{"formula": "InAlSc₄N₆", "sg": "Cmmm", "xc": "PET-OMat-S+D3(BJ) (machine-learned potential)", "bulk modulus B [GPa]": 201}
{"formula": "Cd2Al4Se7S", "sg": "R3m", "xc": "PBE+D3(BJ)", "remark": "doubtful: it includes the strain energy of another functional's geometry", "heat of formation [eV atom⁻¹]": -0.80}
{"formula": "PbSiCSn", "sg": "Pmm2", "case": "freestanding sheet, 3-layer stack", "xc": "vdW-DF-cx", "density of states within about 0.2 eV of the Fermi energy [states/eV per atom]": 0.283}
{"formula": "Ca2SbBr", "sg": "P-6m2", "case": "(11-20) surface, 5.3 Å film", "xc": "SCAN", "calculated smallest valence-to-conduction band gap at the same k-point [eV]": 1.882}
{"formula": "Al₂GaInN₄", "sg": "P4̄2m", "case": "Ti_Ga, site fraction 1/4", "xc": "SevenNet-0 (machine-learned potential)", "substitutional energy [eV]": -2.14}
{"formula": "LiCl", "sg": "Immm", "case": "neutral V_Li, 32-atom supercell at -2% (110) epitaxial strain", "xc": "PBEsol", "mean outward NN displacement Δr around the defect [Å]": 0.053, "maximum host-atom displacement Δr_max [Å]": 0.084}
{"formula": "RbCsH₂", "sg": "R3̄m", "case": "(112̄0) surface, 6.6 Å slab", "xc": "PW91", "remark": "doubtful: it includes the strain energy of another functional's geometry", "surface energy σ [J/m^2]": 0.23}
{"formula": "CoRhAs", "sg": "Pnma", "xc": "SevenNet-0 (machine-learned potential)", "V/N [Å^3/atom]": 13.2, "experiment": "volume = 12.99 Å³/atom (diffraction)"}